Computed values

At the DFT (PBEsol) level, MgAgZn2 (I-4m2, tetragonal) shows a cell parameter a of 4.086 Å, a unit cell dimension c of 7.579 Å, a density ρ of 6.902 g/cm3 and an average nearest-neighbor distance of 2.786 Å.

At the r2SCAN meta-GGA level, LaNi2P2 (I4/mmm, tetragonal) (biaxially strained by +2% in the (001) plane) shows a cell parameter a of 4.071 Å, a unit cell dimension c of 9.466 Å, a density ρ of 6.737 g/cm3, an average nearest-neighbor distance of 2.475 Å, a minimum first-shell coordination distance d_min of La of 3.121 Å and a largest La–ligand distance in the first coordination shell of 3.145 Å. In experiments on unstrained LaNi2P2 (I4/mmm), a = 4.007, c = 9.632 Å (295 K, X-ray diffraction).

According to HSE06+D3, gamma-nitrogen (N) (at p = 3 GPa) (remark: doubtful: two programs disagree under rVV10) has a cell parameter a of 3.595 Å, a minimum first-shell coordination distance d_min of N of 1.101 Å, a largest N–ligand distance in the first coordination shell of 1.101 Å and a volume change of -25.90 %.

According to HSE06+D3, GaBrI2 (P-1, triclinic) (at p = 8 GPa) has a cell parameter a of 6.482 Å, a lattice constant b of 6.563 Å, a unit cell dimension c of 7.240 Å, a density ρ of 6.022 g/cm3, an average nearest-neighbor distance of 2.392 Å and a minimum first-shell coordination distance d_min of Br of 2.280 Å.

According to DFT (PBEsol), LaNiMnGe2 (F222, orthorhombic) has a cell parameter a of 5.868 Å, a lattice constant b of 5.884 Å, a unit cell dimension c of 10.16 Å, a density ρ of 7.532 g/cm3, an average nearest-neighbor distance of 2.575 Å and a mean Ni–neighbor distance (4 nearest neighbors) of 2.415 Å.

According to r2SCAN meta-GGA, WCrB2 (Amm2, orthorhombic) has a cell parameter a of 3.001 Å, a lattice constant b of 3.055 Å, a unit cell dimension c of 8.157 Å, a density ρ of 11.43 g/cm3 and an average nearest-neighbor distance of 2.027 Å.

At the r2SCAN meta-GGA level, TaNi5 (F-43m) shows a cell parameter a of 6.517 Å, a density ρ of 11.38 g/cm3, an average nearest-neighbor distance of 2.429 Å, a minimum first-shell coordination distance d_min of Ta of 2.703 Å and a largest Ta–ligand distance in the first coordination shell of 2.822 Å.

At the HSE06 hybrid DFT level, ordered Zn0.5Hg0.5Se (P3m1, trigonal) shows a cell parameter a of 4.187 Å, a unit cell dimension c of 13.84 Å, a density ρ of 6.702 g/cm3 and an average nearest-neighbor distance of 2.541 Å.

According to r2SCAN meta-GGA, AlBP2 (P-4m2, tetragonal) (at p = 8 GPa) has a cell parameter a of 3.408 Å, a unit cell dimension c of 5.132 Å, a density ρ of 2.778 g/cm3, an average nearest-neighbor distance of 2.075 Å, a minimum first-shell coordination distance d_min of B of 2.010 Å and a largest B–ligand distance in the first coordination shell of 2.010 Å.

According to r2SCAN meta-GGA, NiAs-type SnCu has a cell parameter a of 4.138 Å, a unit cell dimension c of 5.013 Å, a density ρ of 8.141 g/cm3, an average nearest-neighbor distance of 2.602 Å, a minimum first-shell coordination distance d_min of Sn of 2.698 Å and a largest Sn–ligand distance in the first coordination shell of 2.698 Å. In experiments on it, a = 4.19, c = 5.086 Å (diffraction).

According to r2SCAN meta-GGA, zirconium digermanide (Cmcm, orthorhombic) has a cell parameter a of 3.809 Å, a lattice constant b of 15.23 Å, a unit cell dimension c of 3.776 Å, a density ρ of 7.172 g/cm3 and an average nearest-neighbor distance of 2.679 Å. As measured, it has a = 3.789, b = 14.975, c = 3.761 Å (cell quoted from the structure determination in Acta Cryst. 10, on the paper's own axes).

According to r2SCAN meta-GGA, marcasite-type ruthenium dinitride (under uniaxial strain of +1.5% in the [001] direction) has a cell parameter a of 4.045 Å, a lattice constant b of 4.885 Å, a unit cell dimension c of 2.751 Å, a density ρ of 7.887 g/cm3, an average nearest-neighbor distance of 1.573 Å and a minimum first-shell coordination distance d_min of N of 1.330 Å. Measurements on RuN2 (Pnnm) find a = 4.073, b = 4.888, c = 2.707 Å (on the paper's own axes).

According to HSE06 hybrid DFT, zinc monoxide (P3m1, trigonal) (biaxially strained by +2.4% in the (0001) plane) has a cell parameter a of 3.316 Å, a unit cell dimension c of 12.88 Å, a density ρ of 5.509 g/cm3, an average nearest-neighbor distance of 1.992 Å, a minimum first-shell coordination distance d_min of Zn of 1.986 Å and a largest Zn–ligand distance in the first coordination shell of 2.003 Å. In the lab, unstrained ZnO (phase not stated) shows a density of 5606 kg/m³, or 5.606 g/cm³ (hexagonal).

At the r2SCAN meta-GGA level, Ba2IrZnN (P4/mmm, tetragonal) (under uniaxial strain of -2% in the [110] direction) shows a cell parameter a of 5.788 Å, a unit cell dimension c of 3.771 Å, a density ρ of 7.184 g/cm3, an average nearest-neighbor distance of 2.603 Å, a minimum first-shell coordination distance d_min of Ba of 2.894 Å and a largest Ba–ligand distance in the first coordination shell of 2.894 Å.

According to HSE06 hybrid DFT, ordered Cd0.75Zn0.25O (P-43m, cubic) has a cell parameter a of 4.943 Å, a density ρ of 6.415 g/cm3, an average nearest-neighbor distance of 2.070 Å, a minimum first-shell coordination distance d_min of O of 1.997 Å and a largest O–ligand distance in the first coordination shell of 2.193 Å.

According to r2SCAN+D3(BJ), In2Bi2Se5 (P-3m1, trigonal) (biaxially strained by -3% in the (0001) plane) has a cell parameter a of 4.038 Å, a unit cell dimension c of 16.83 Å, a density ρ of 7.282 g/cm3, an average nearest-neighbor distance of 2.852 Å, a minimum first-shell coordination distance d_min of Bi of 2.824 Å and a largest Bi–ligand distance in the first coordination shell of 3.093 Å.